PBEsol+DMFT at 600 K, paramagnetic gives Rb2FeO3 (Cmcm) (double counting: following, kelvin: 600) an energy gap from paramagnetic DMFT of 0.4 eV, a maximum persistent local magnetic moment along one axis in the paramagnetic state (DMFT) of 3.7 Bohr magnetons and a maximum DMFT instantaneous local moment √⟨m_z²⟩ of 3.86 Bohr magnetons.
PBEsol+DMFT at 600 K, paramagnetic gives FeCsO2 (I-42d, #122) (double counting: following, kelvin: 600) an energy gap from paramagnetic DMFT of 3.9 eV, a maximum persistent local magnetic moment along one axis in the paramagnetic state (DMFT) of 4.6 Bohr magnetons and a maximum DMFT instantaneous local moment √⟨m_z²⟩ of 4.67 Bohr magnetons.
PBEsol+DMFT at 600 K with a fixed double counting, paramagnetic gives MnHfSi (P-62m, #189) (double counting: fixed, kelvin: 600) an energy gap from paramagnetic DMFT of 0.0 eV, a correlation-induced mass enhancement calculated with DMFT of 3.4, a Sommerfeld parameter γ per f.u. in dynamical mean-field theory (DMFT) of 37.5 mJ/(mol K²), a maximum persistent local magnetic moment along one axis in the paramagnetic state (DMFT) of 1.8 Bohr magnetons and a maximum DMFT instantaneous local moment √⟨m_z²⟩ of 2.58 Bohr magnetons.
PBEsol+DMFT at 600 K with a fixed double counting, paramagnetic predicts that CoSeS (Pmn2_1, #31) (double counting: fixed, kelvin: 600) has an energy gap from paramagnetic DMFT of 0.0 eV, a correlation-induced mass enhancement calculated with DMFT of 2.5, a Sommerfeld parameter γ per f.u. in dynamical mean-field theory (DMFT) of 18.8 mJ/(mol K²), a maximum persistent local magnetic moment along one axis in the paramagnetic state (DMFT) of 0.7 Bohr magnetons and a maximum DMFT instantaneous local moment √⟨m_z²⟩ of 1.51 Bohr magnetons.
PBEsol+DMFT at 600 K with a fixed double counting, paramagnetic gives Ni3Mg (Pm-3m, #221) (double counting: fixed, kelvin: 600) an energy gap from paramagnetic DMFT of 0.0 eV, a correlation-induced mass enhancement calculated with DMFT of 1.8, a Sommerfeld parameter γ per f.u. in dynamical mean-field theory (DMFT) of 34.7 mJ/(mol K²), a maximum persistent local magnetic moment along one axis in the paramagnetic state (DMFT) of 0.2 Bohr magnetons and a maximum DMFT instantaneous local moment √⟨m_z²⟩ of 0.97 Bohr magnetons.
PBEsol+DMFT at 1200 K, paramagnetic predicts that honeycomb layered Co2Na3SbO6 (double counting: following, kelvin: 1200) has an energy gap from paramagnetic DMFT of 3.0 eV, a maximum persistent local magnetic moment along one axis in the paramagnetic state (DMFT) of 2.9 Bohr magnetons and a maximum DMFT instantaneous local moment √⟨m_z²⟩ of 2.91 Bohr magnetons.
PBEsol+DMFT at 600 K with a fixed double counting, paramagnetic predicts that SnCo4Mn2Sb (P4/mmm, #123) (double counting: fixed, kelvin: 600) has an energy gap from paramagnetic DMFT of 0.0 eV, a maximum persistent local magnetic moment along one axis in the paramagnetic state (DMFT) of 3.6 Bohr magnetons and a maximum DMFT instantaneous local moment √⟨m_z²⟩ of 3.72 Bohr magnetons.
PBEsol+DMFT at 600 K with a fixed double counting, paramagnetic predicts that Ni2Co2MgY (Imm2, #44) (double counting: fixed, kelvin: 600) has an energy gap from paramagnetic DMFT of 0.0 eV, a correlation-induced mass enhancement calculated with DMFT of 1.9, a Sommerfeld parameter γ per f.u. in dynamical mean-field theory (DMFT) of 38.3 mJ/(mol K²), a maximum persistent local magnetic moment along one axis in the paramagnetic state (DMFT) of 0.6 Bohr magnetons and a maximum DMFT instantaneous local moment √⟨m_z²⟩ of 1.53 Bohr magnetons.
PBEsol+DMFT at 600 K with a fixed double counting, paramagnetic predicts that Ti5V2Re (I4/mmm) (double counting: fixed, kelvin: 600) has an energy gap from paramagnetic DMFT of 0.0 eV, a correlation-induced mass enhancement calculated with DMFT of 1.7, a Sommerfeld parameter γ per f.u. in dynamical mean-field theory (DMFT) of 65.2 mJ/(mol K²), a maximum persistent local magnetic moment along one axis in the paramagnetic state (DMFT) of 1.3 Bohr magnetons and a maximum DMFT instantaneous local moment √⟨m_z²⟩ of 2.29 Bohr magnetons.
PBEsol+DMFT at 600 K with a fixed double counting, paramagnetic predicts that LiV2Se4 (C2/m) (double counting: fixed, kelvin: 600) has an energy gap from paramagnetic DMFT of 0.0 eV, a correlation-induced mass enhancement calculated with DMFT of 2.6, a Sommerfeld parameter γ per f.u. in dynamical mean-field theory (DMFT) of 57.9 mJ/(mol K²), a maximum persistent local magnetic moment along one axis in the paramagnetic state (DMFT) of 1.2 Bohr magnetons and a maximum DMFT instantaneous local moment √⟨m_z²⟩ of 2.14 Bohr magnetons.
PBEsol+DMFT at 600 K with a fixed double counting, paramagnetic gives zincblende manganese arsenide (double counting: fixed, kelvin: 600) an energy gap from paramagnetic DMFT of 0.0 eV, a maximum persistent local magnetic moment along one axis in the paramagnetic state (DMFT) of 3.6 Bohr magnetons and a maximum DMFT instantaneous local moment √⟨m_z²⟩ of 3.73 Bohr magnetons. Experiment gives MnAs (P63/mmc) a band gap of 0 eV (a metal, no gap).
PBEsol+DMFT at 600 K with a fixed double counting, paramagnetic gives Fe4NbTi (F-43m, #216) (double counting: fixed, kelvin: 600) an energy gap from paramagnetic DMFT of 0.0 eV, a correlation-induced mass enhancement calculated with DMFT of 1.9, a Sommerfeld parameter γ per f.u. in dynamical mean-field theory (DMFT) of 53.1 mJ/(mol K²), a maximum persistent local magnetic moment along one axis in the paramagnetic state (DMFT) of 0.8 Bohr magnetons and a maximum DMFT instantaneous local moment √⟨m_z²⟩ of 1.98 Bohr magnetons.